Computed values

ThTi2O6 [C2/c]; r²SCAN; lattice constant a: 10.82 Å; lattice constant b: 8.593 Å; lattice constant c: 5.199 Å; density: 6.427 g/cm³; mean distance to the nearest neighbour: 1.958 Å; β of the conventional cell: 115.1 ° [measured: a = 10.799, b = 8.57, c = 5.192 Å (single crystal, single-crystal XRD, on the paper's own axes), density = 6.462 g/cm³ (α, synthetic, flux method, X-ray diffraction)]
cubic Cd3ZnS4 [#215], under an applied pressure of 1.5 GPa; LDA; lattice constant a: 5.616 Å; density: 4.976 g/cm³; mean distance to the nearest neighbour: 2.367 Å; shortest distance from S to its first shell of neighbours: 2.299 Å; longest distance from S to its first shell of neighbours: 2.479 Å; change in volume: -1.961 %
monoclinic Ta5TiC3Si3 [#8]; GGA-PBEsol; lattice constant a: 19.34 Å; lattice constant b: 3.129 Å; lattice constant c: 5.534 Å; density: 10.91 g/cm³; mean distance to the nearest neighbour: 2.236 Å; β of the conventional cell: 102.9 °
hexagonal Hf4AlN3 [#194], biaxial ε∥ = -0.5%, (0001) plane; GGA-PBEsol; lattice constant a: 3.149 Å; lattice constant c: 24.69 Å; density: 12.26 g/cm³; mean distance to the nearest neighbour: 2.309 Å; shortest distance from Hf to its first shell of neighbours: 2.210 Å; longest distance from Hf to its first shell of neighbours: 2.262 Å
tetragonal Ga4PAs3 [#121]; GGA-PBE; lattice constant a: 5.685 Å; lattice constant c: 11.37 Å; density: 4.832 g/cm³; mean distance to the nearest neighbour: 2.432 Å; shortest distance from P to its first shell of neighbours: 2.402 Å; longest distance from P to its first shell of neighbours: 2.402 Å
rhombohedral GeBiSbTe4 [#160]; rVV10; lattice constant a: 4.401 Å; lattice constant c: 40.88 Å; density: 6.638 g/cm³; mean distance to the nearest neighbour: 3.067 Å; shortest distance from Bi to its first shell of neighbours: 3.110 Å; longest distance from Bi to its first shell of neighbours: 3.381 Å
trigonal Zn8S7Se [#156]; GGA-PBEsol; lattice constant a: 3.811 Å; lattice constant c: 24.93 Å; density: 4.376 g/cm³; mean distance to the nearest neighbour: 2.326 Å
monoclinic In8N7As [#8]; GGA-PBE; lattice constant a: 24.86 Å; lattice constant b: 3.628 Å; lattice constant c: 6.403 Å; density: 6.493 g/cm³; mean distance to the nearest neighbour: 2.213 Å; β of the conventional cell: 104.8 °
MoSnSi [P3212], -1% biaxial strain in the (0001) plane; GGA-PBEsol; lattice constant a: 4.856 Å; lattice constant c: 7.050 Å; density: 8.399 g/cm³; mean distance to the nearest neighbour: 2.724 Å; shortest distance from Mo to its first shell of neighbours: 2.714 Å; longest distance from Mo to its first shell of neighbours: 2.862 Å
orthorhombic TaW3 [#40]; GGA-PBE; lattice constant a: 5.127 Å; lattice constant b: 7.257 Å; lattice constant c: 7.260 Å; density: 18.01 g/cm³; mean distance to the nearest neighbour: 2.636 Å; shortest distance from W to its first shell of neighbours: 2.563 Å
orthorhombic cesium lead bromide [#62]; r²SCAN; lattice constant a: 9.849 Å; lattice constant b: 4.610 Å; lattice constant c: 16.95 Å; density: 5.004 g/cm³; mean distance to the nearest neighbour: 3.117 Å [measured: a = 5.874 Å (perovskite, on the paper's own axes), density = 4.86 g/cm³ (orthorhombic)]
cubic Be2Ta [#227], under an applied pressure of 9 GPa; r²SCAN; lattice constant a: 6.405 Å; density: 10.06 g/cm³; mean distance to the nearest neighbour: 2.395 Å [measured: Be2Ta (C15, Fd-3m) at ambient pressure: a = 6.507 Å; Be2Ta (Fd-3m) at ambient pressure: density = 8.95 g/cm³]
WPI [P-6m2]; PBE+D3(BJ); lattice constant a: 3.332 Å; lattice constant c: 12.19 Å; density: 9.684 g/cm³; mean distance to the nearest neighbour: 2.616 Å
ZrNiSi2 [Pmc21], +1.5% biaxial strain in the (100) plane; r²SCAN; lattice constant a: 2.907 Å; lattice constant b: 6.916 Å; lattice constant c: 6.054 Å; density: 5.623 g/cm³; mean distance to the nearest neighbour: 2.462 Å; shortest distance from Zr to its first shell of neighbours: 2.762 Å
monoclinic In5P3As2 [#8], -2.4% strain applied along the [010] axis; r²SCAN; lattice constant a: 14.07 Å; lattice constant b: 4.133 Å; lattice constant c: 10.41 Å; density: 5.119 g/cm³; mean distance to the nearest neighbour: 2.566 Å; shortest distance from As to its first shell of neighbours: 2.612 Å
monoclinic InGa5PAs5 [#8]; GGA-PBE; lattice constant a: 15.18 Å; lattice constant b: 4.072 Å; lattice constant c: 9.746 Å; density: 4.981 g/cm³; mean distance to the nearest neighbour: 2.472 Å; β of the conventional cell: 105.8 °
lonsdaleite-type tin, biaxial ε∥ = -2%, (11-20) plane; GGA-PBEsol; lattice constant a: 4.560 Å; lattice constant c: 7.424 Å; density: 5.798 g/cm³; mean distance to the nearest neighbour: 2.797 Å; shortest distance from Sn to its first shell of neighbours: 2.797 Å; longest distance from Sn to its first shell of neighbours: 2.812 Å [measured: unstrained Sn (white tin (β, body-centred tetragonal), I41/amd): density = 7.3 g/cm³]
trigonal V2Sn2S7Se [#156], +1% strain applied along the [11-20] axis; PBE+D3(BJ); lattice constant a: 3.499 Å; lattice constant c: 22.51 Å; density: 4.447 g/cm³; mean distance to the nearest neighbour: 2.467 Å; shortest distance from Sn to its first shell of neighbours: 2.535 Å; longest distance from Sn to its first shell of neighbours: 2.545 Å
rhombohedral InGaNAs [#160]; GGA-PBEsol; lattice constant a: 3.606 Å; lattice constant c: 19.86 Å; density: 6.093 g/cm³; mean distance to the nearest neighbour: 2.235 Å; shortest distance from N to its first shell of neighbours: 2.131 Å; longest distance from N to its first shell of neighbours: 2.163 Å
orthorhombic CrMnTe2 [#51], relaxed from Pmma; GGA-PBEsol; lattice constant a: 5.823 Å; lattice constant b: 4.058 Å; lattice constant c: 7.114 Å; density: 7.155 g/cm³; mean distance to the nearest neighbour: 2.760 Å; shortest distance from Cr to another atom: 2.753 Å
rhombohedral CdHgSSe [#160], -0.5% strain applied along the [0001] axis; GGA-PBEsol; lattice constant a: 4.244 Å; lattice constant c: 20.62 Å; density: 6.569 g/cm³; mean distance to the nearest neighbour: 2.559 Å; shortest distance from Se to its first shell of neighbours: 2.616 Å; longest distance from Se to its first shell of neighbours: 2.657 Å
trigonal Mo2S3Se [#156], under an applied pressure of 1.5 GPa; r2SCAN+D3(BJ); lattice constant a: 3.188 Å; lattice constant c: 12.24 Å; density: 5.660 g/cm³; mean distance to the nearest neighbour: 2.417 Å; mean distance from the Mo site to its 6 nearest neighbours: 2.427 Å
monoclinic Sn3PtS6Se2 [#8], under an applied pressure of 2 GPa; r2SCAN+D3(BJ); lattice constant a: 23.17 Å; lattice constant b: 3.651 Å; lattice constant c: 6.311 Å; density: 5.818 g/cm³; mean distance to the nearest neighbour: 2.507 Å; shortest distance from Sn to its first shell of neighbours: 2.538 Å
tetragonal SnS2 (tin disulfide) [#122]; r²SCAN; lattice constant a: 5.897 Å; lattice constant c: 9.930 Å; density: 3.517 g/cm³; mean distance to the nearest neighbour: 2.409 Å [measured: SnS2 (hexagonal, P-3m1): density = 4.51 g/cm³]